Computed values

When unstrained SnS2 (P-3m1) is measured, the band gap is 2.2 eV (298 K, direct). When 2H-tin disulfide (space group P-3m1) (+1% strain applied along the [1-100] axis) is calculated with r2SCAN+D3(BJ), the theoretical bandgap is 1.46 eV. When CdZn3S4 (space group P3m1) is calculated with WC, the G_H is 26.29 GPa, the isotropic Young's modulus in the Voigt–Reuss–Hill (VRH) scheme is 71.33 GPa, the second-order elastic constant C11 is 116.8 GPa, the second-order elastic constant C12 is 65.62 GPa and the second-order elastic constant C13 is 58.53 GPa. When Na2Pt (space group P63/mmc) is calculated with PET-OMat-S (machine-learned potential), the mean atomic volume is 21.7 Å3/atom. We ran PBE+D3(BJ)-ATM on LaOBiS2 (space group P4/nmm) and found that its mean atomic volume is 22.6 Å3/atom. When a 2D form of PbHgSe2 (both in-plane lattice constants changed by +0.75%) is calculated with r2SCAN, the minimum optical phonon frequency ω_min at the Γ point (imaginary modes negative) is 11.42 cm-1. We ran AM05 on WMo (space group Cmmm) (+1.6% uniaxial strain along [001]) (remark: doubtful) and found that its strain energy per atom is 4.345 meV/atom. When tin monosulfide (space group Pnma) (+2% strain applied along the [001] axis) is calculated with SevenNet-l3i5 (machine-learned potential) (remark: without LO-TO splitting), the maximum zone-center phonon frequency (no LO-TO splitting) is 264 cm-1. When Ni2Cu3Al3 (space group C2/m) is calculated with PET-OMat-S (machine-learned potential), the K_0 is 119 GPa. When aluminum niobate (space group Pnc2) ((100) biaxial strain, ε = -2.25%) is calculated with PBE, the strain energy per atom is 12.88 meV/atom and the average in-plane stress (σ_xx + σ_yy)/2 (tensile > 0) is -9.150 GPa. When MgZn2O3 (space group Cm) (Cm configuration, 50% heteroatomic pairs) is calculated with LDA, the energy relative to the Cm ordering with 44% unlike pairs is -0.555 meV/atom. We ran PET-OMat-S (machine-learned potential) on YNi2Ge2 (space group I4/mmm) (remark: without LO-TO splitting) and found that its maximum zone-center phonon frequency (no LO-TO splitting) is 258 cm-1. We ran PBE on Fe2PtPdNi8 (space group P2/m) ((001) biaxial strain, ε = +3%) and found that its mean atomic volume is 12.4 Å3/atom. Measurements on unstrained GaN (P63mc) find a volume of 11.52 Å³/atom (diffraction). We ran PET-OMAD-S (machine-learned potential) on cubic gallium nitride ((110) biaxial strain, ε = +2%) and found that its mean atomic volume is 11.7 Å3/atom. We ran PBE on TaVO5 (space group Pmn21) ((100) biaxial strain, ε = -1.5%) and found that its strain energy per atom is 4.453 meV/atom and its average in-plane stress (σ_xx + σ_yy)/2 (tensile > 0) is -3.711 GPa. We ran PET-OMat-S (machine-learned potential) on Ti4Pd7Ge6 (space group Im-3m) and found that its mean atomic volume is 16.0 Å3/atom. As measured, unstrained PbCO3 (Pnma) has a band gap of 4.4 eV. When cerussite (PbCO3) (space group Pnma) (+2% biaxial strain in the (001) plane) is calculated with r2SCAN+rVV10, the theoretical bandgap is 3.72 eV. We ran r2SCAN on Ga4Al2P3As3 (space group P3m1) (+1% strain applied along the [11-20] axis) and found that its effective mass of electrons is 0.15 m_e. We ran GLLB-SC on HfZr2O6 (space group P-3m1) (P = 4 GPa) (remark: doubtful) and found that its effective mass of electrons is 1.16 m_e. We ran PBEsol on MnCo (space group P-6m2) (+1.5% uniaxial strain along [0001]) (remark: without LO-TO splitting) and found that its maximum zone-center phonon frequency (no LO-TO splitting) is 301 cm-1. We ran HSE06 on a 2D form of cobalt(II) bromide and found that its valence band maximum below the vacuum level is 7.06 eV. When LaAlNb2O8 (space group C2) is calculated with PBE, the average Al-site bond length (8 nearest neighbors) is 2.329 angstrom. When ZrSe2 (space group P-3m1) (at 3 GPa) is calculated with PBE+D3(BJ), the mean atomic volume is 22.6 Å3/atom. When a 2D form of TaWSe4 is calculated with PET-OMAD-S (machine-learned potential), the heat of formation is -0.71 eV atom⁻¹. When HfGeSi2O8 (space group I-4m2) (cell parameters taken from HfZrSi2O8) is calculated with PBEsol, the theoretical smallest direct gap is 1.080 eV.